First-principles data

LDA predicts that scandium monosilicide (Pnma) has an average volume per atom of 17.1 A^3/atom. BEEF-vdW gives LaPdZn2Al (Imm2) an average volume per atom of 20.4 A^3/atom. HSE06 predicts that BaLaCuO4 (I4mm) (remark: doubtful: it relaxed to a cell whose proportions differ from the given one's by over 8%) has an average volume per atom of 14.1 A^3/atom. OFR2 predicts that AlGaTe2 (P4/mmm) has an average volume per atom of 24.3 A^3/atom. PET-OMAD-S+D3(BJ) (machine-learned potential) gives GeSiO4 (Cmmm) an average volume per atom of 8.5 A^3/atom. PBEsol gives Cd3ZnS3Te (P3m1) (+1.5% (0001) biaxial strain) an average volume per atom of 25.9 A^3/atom. PBEsol gives SrBe2As2 (I4/mmm) an average volume per atom of 18.0 A^3/atom. WC predicts that Sc2PdSi2 (P4/mbm) has an average volume per atom of 16.6 A^3/atom. vdW-DF2 gives Ga2TeSe (P-6m2) (+2.4% strain applied along the [11-20] axis) an average volume per atom of 31.8 A^3/atom. PET-OMat-S (machine-learned potential) gives HfAg2 (P4/nmm) an average volume per atom of 19.4 A^3/atom. PBEsol predicts that Ca2La4Sn2CN (I4/mmm) has an average volume per atom of 25.6 A^3/atom. r2SCAN predicts that Ga3P2As (P-4m2) has an average volume per atom of 21.0 A^3/atom. LDA gives ScZrRhCu (F-43m) an average volume per atom of 16.3 A^3/atom. SevenNet-0+D3(BJ) (machine-learned potential) gives K2Mg2Si2O7 (P-31m) (P = 3 GPa) an average volume per atom of 11.1 A^3/atom. PET-OMat-S (machine-learned potential) predicts that YNiSi (P4/nmm) has an average volume per atom of 17.7 A^3/atom. r2SCAN gives Mo4Ni3 (P6/mmm) an average volume per atom of 13.3 A^3/atom. PBEsol predicts that CoNiZn2 (P4/mmm) has an average volume per atom of 11.5 A^3/atom. PBEsol predicts that Ta2ZrN3 (P6_3/mmc) has an average volume per atom of 11.1 A^3/atom. PET-OMat-S (machine-learned potential) gives MgCu2GeSe4 (I-42m) (-3% strain applied along the [001] axis) an average volume per atom of 23.1 A^3/atom. PBEsol predicts that NbPdGe (I4mm) has an average volume per atom of 15.5 A^3/atom. PBEsol predicts that W2Ru6AlGa3 (I4mm) has an average volume per atom of 13.7 A^3/atom. HSE06 gives LaRh2Si2P (I4/mmm) an average volume per atom of 19.0 A^3/atom. MS1 gives Zr2TaB6 (P6/mmm) an average volume per atom of 9.8 A^3/atom. EAM (force field) predicts that TaNi (P4/nmm) has an average volume per atom of 14.2 A^3/atom. In the lab, unstrained WS2 (P63/mmc) shows a volume of 17.68 Å³/atom (diffraction). PET-OMAD-S+D3(BJ) (machine-learned potential) gives 2H-WS2 (P63/mmc) (+2% uniaxial strain along [11-20]) an average volume per atom of 16.7 A^3/atom. Experimentally, unstrained AgAlO2 (P63/mmc) has a volume of 11.09 Å³/atom (diffraction). GAM predicts that AgAlO2 (P63/mmc) (-0.75% biaxial strain in the (11-20) plane) has an average volume per atom of 11.6 A^3/atom. As measured, La2O3 (Ia-3) has a volume of 18.62 Å³/atom (diffraction). r2SCAN gives lanthana (R-3) an average volume per atom of 18.9 A^3/atom. r2SCAN gives LuNi4Au (F-43m) an average volume per atom of 13.4 A^3/atom. LDA gives PtTa2S3Se3 (P3m1) an average volume per atom of 19.4 A^3/atom. HSEsol predicts that Pt3Cd2Cu (P-3m1) has an average volume per atom of 15.5 A^3/atom. PET-OMat-S (machine-learned potential) gives Al2InSe2S2 (Cm) an average volume per atom of 21.1 A^3/atom. HSE06 gives V2In (I4/mmm) (-1.5% uniaxial strain along [001]) an average volume per atom of 15.6 A^3/atom.